Calculated properties

Calculations on CaZnO2 in Pnma with HSE06 yield a theoretical minimum vertical gap between the valence and conduction bands of 3.77 eV.
With r2SCAN+rVV10, we obtain for CsYTe4 in P4/mcc an enthalpy of formation of -1.11 eV per atom.
Calculations on LiAgP2S6 in C2/m with r2SCAN+rVV10 yield an enthalpy of formation of -0.46 eV per atom.
Calculations on La2RuSi3 in P6/mmm with r2SCAN yield an enthalpy of formation of -0.79 eV per atom.
Calculations on an interstitial copper atom in Mg3WN4 in I-43m with r2SCAN, against HSE06's band edges yield an energy separation between the deepest defect level and the nearest band edge of 0.59 eV.
Calculations on TiTe4 in P4/mcc with r2SCAN yield an atomic volume of 30.2 Å^3/atom.
Calculations on Cu3In5Sb2S6 in I-43m with HSE06 yield a theoretical minimum vertical gap between the valence and conduction bands of 0.97 eV and a bandgap calculated with spin–orbit coupling (SOC) of 0.92 eV.
With r2SCAN, we obtain for FeCoP2 in P21/m a K_0 of 215 GPa.
With r2SCAN, we obtain for CsTiTa2W8Si22N44 in Pm an atomic volume of 13.4 Å^3/atom.
With r2SCAN, we obtain for Ag3TaS4 in P-43n an atomic volume of 22.3 Å^3/atom.
With HSE06, we obtain for Cu2ThTi2O7 in Pnnm a net spin moment of 0.00 Bohr magnetons per atom.
With r2SCAN, we obtain for Sc3WRu4 in Im-3m a ρ of 9.55 g cm⁻³, a crystal binding energy relative to isolated atoms of 6.18 eV per atom and a N(E_F) of 0.298 per eV per atom.
With HSE06+D3, we obtain for ordered Ge0.2Si0.8 in R3m an atomic volume of 20.0 Å^3/atom.
With HSE06, we obtain for half-Heusler TaFeSb a theoretical energy gap of 1.59 eV. Experiment gives it a band gap of 0.53 eV (room-temperature FTIR reflectance).
With r2SCAN, we obtain for Y10Pt5Bi in I422 an enthalpy of formation of -1.05 eV per atom.
Calculations on TaPd10Cu4 in I4/m with r2SCAN yield an atomic volume of 14.2 Å^3/atom.
With r2SCAN+rVV10, we obtain for NaLi2Ga2O3(BO3) in Cmc21 an atomic volume of 10.6 Å^3/atom.
With HSEsol, we obtain for Cu7GaAl6O14 in R-3 a ρ of 5.41 g cm⁻³ and a signed distance to the hull of all other phases (positive above) of 3 meV/atom.
Calculations on Ir10Au22Be15 in Pm with r2SCAN yield an enthalpy of formation of -0.29 eV per atom.
Calculations on BaSrBiInSeS4 in Cmc21 with r2SCAN+rVV10 yield a theoretical energy gap of 1.91 eV.
With r2SCAN+rVV10, we obtain for ZrMo2O8 in P-31c an atomic volume of 15.3 Å^3/atom. Experimentally, ZrMo2O8 (C2/c) has a volume of 13.00 Å³/atom (diffraction).
Calculations on Zn2Sb(BO3)3 in P-3c1 with DD-r2SCANH with spin-orbit coupling yield a theoretical energy gap of 4.78 eV.
Calculations on BaTbCuTeS2(012) surface in Pnma with r2SCAN yield a surface energy σ of 0.52 J/m^2.
With r2SCAN+rVV10, we obtain for SrLu2Ga2OS6 in P312 a theoretical energy gap of 2.31 eV.